Computed values

Formula & Space group & Case & Functional & Remark & Result & experiment \\
\hline
VTiO4 & Cmmm, orthorhombic & - & AM05 & - & near-Fermi-level density of states (DOS, window half-width ≈ 0.2 eV) 0.489 states/eV per atom; spin polarization around the Fermi energy 97.77 %; largest single-site spin moment (m_max) 0.936 Bohr magnetons & - \\
Co17PrEr & R3m, rhombohedral & - & DFT-PBE & - & atomic volume 12.8 Å³ per atom & - \\
ordered Hf0.25Zr0.25Ti0.5N & F222, orthorhombic & - & DFT-PBE & - & atomic volume 10.9 Å³ per atom & - \\
KBr & Fm-3m & on the lattice of RbBr & DFT-HSE06 & - & calculated smallest valence-to-conduction band gap at the same k-point 5.210 eV & unstrained KBr (Fm-3m): band gap 7.4 eV \\
CuAu-ordered copper indium diselenide & - & - & DFT-r2SCAN & - & atomic volume 24.6 Å³ per atom & CuInSe2 (I-42d): volume 24.26 Å³/atom (diffraction) \\
ScZnAlO4 & R3m & +1.5% biaxial strain in the (0001) plane, other dimensions held & DFT (LDA) & - & ⟨dNN⟩ 1.924 Å; minimum first-shell coordination distance d_min of Zn 1.943 Å; longest Zn–X distance (X = first-shell neighbor) 1.980 Å & - \\
MnPSe3 & C2/m & on the lattice of MnPS3 & rev-vdW-DF2 & - & largest single-site spin moment (m_max) 3.963 Bohr magnetons & unstrained MnPSe3 (R-3): ordered moment 4.74 μB (for Mn, 4.2 K, neutron powder diffraction) \\
Co3Rh3W2 & Amm2, orthorhombic & [001] axis strained uniaxially by +2% & SevenNet-l3i5 (machine-learned potential) & - & uniaxial stress σ (positive in tension) 3.217 GPa & - \\
BaSrV2O6 & P-6m2 & spins ferromagnetic & DFT-r2SCAN & - & magnetic moment 0.01 Bohr magnetons per atom & - \\
ordered Cd0.25Zn0.75Se0.5Te0.5 & Pm, monoclinic & under biaxial strain of +2.4% in the (001) plane, other dimensions fixed & DFT-r2SCAN & - & electron effective mass m* 0.10 m₀ & - \\
cubic perovskite cesium lead iodide & - & - & vdW-DF-cx & - & directionally averaged hole effective mass (harmonic mean) 0.121 m₀ & - \\
Sn2Pd3Ni3 & Pmm2, orthorhombic & - & DFT-PBEsol & - & ΔHf -0.31 eV per atom & - \\
ordered Ta0.5Nb0.5W & P2/m, monoclinic & - & DFT-PBEsol & without LO-TO splitting & top zone-centre optical mode 248 1/cm & - \\
SnGeSi2O8 & C2 & - & DFT-PBE & - & calculated smallest valence-to-conduction band gap at the same k-point 3.455 eV & - \\
NbTiHfN3 & Cmcm, orthorhombic & - & MACE-MPA-0 (machine-learned potential) & - & ΔHf -1.51 eV per atom & - \\
ordered Sn0.25Ge0.75S0.25Se0.75 & Pm, monoclinic & - & rev-vdW-DF2 & - & directionally averaged hole effective mass (harmonic mean) 0.303 m₀ & - \\
sinoite (disilicon dinitride oxide) & - & (100) in-plane biaxial strain of +2% & DFT-PBEsol & - & atomic volume 12.4 Å³ per atom & unstrained Si2N2O (Cmc21): volume 11.76 Å³/atom (diffraction) \\
cubic barium titanate & Pm-3m, cubic & under 2 GPa pressure & DFT (LDA) & - & calculated bandgap energy 1.80 eV & BaTiO3 (Pm-3m) at ambient pressure: band gap 3.41 eV (thermal gap from high-temperature equilibrium conductivity (above 600 C), conductivity minimum vs PO2) \\
Al3P2As & Imm2 & +2% uniaxial strain along [001] & DFT-PBEsol & - & static relative permittivity 11.0 & - \\
NiTi2 & Fd-3m, cubic & - & MEAM (force field) & - & atomic volume 15.0 Å³ per atom & volume 14.94 Å³/atom (diffraction) \\
silver carbonate (Ag2CO3) & P21/m, monoclinic & [010] axis strained uniaxially by -1.6% & WC & - & atomic volume 12.0 Å³ per atom & unstrained Ag2CO3 (P21/m): volume 12.57 Å³/atom (diffraction) \\
YSc2N3 & P-3m1 & +2% biaxial strain in the (10-10) plane & DFT-PBEsol & - & c-axis lattice parameter 8.134 Å; volumetric mass density 4.861 g cm⁻³; ⟨dNN⟩ 2.283 Å; minimum first-shell coordination distance d_min of Y 2.374 Å; longest Y–X distance (X = first-shell neighbor) 2.396 Å; lattice strain perpendicular to the (10-10) planes -0.982 % & - \\
Si2CGe & Pm, monoclinic & under 1.5 GPa pressure & SevenNet-0 (machine-learned potential) & doubtful: it relaxed to a cell whose proportions differ from the given one's by over 8% & atomic volume 15.2 Å³ per atom & - \\
VSnSe4 & P-3m1 & +1.5% uniaxial strain along [11-20], other dimensions held & PBE+D3(BJ) & - & ⟨dNN⟩ 2.611 Å; minimum first-shell coordination distance d_min of Sn 2.682 Å; longest Sn–X distance (X = first-shell neighbor) 2.693 Å & - \\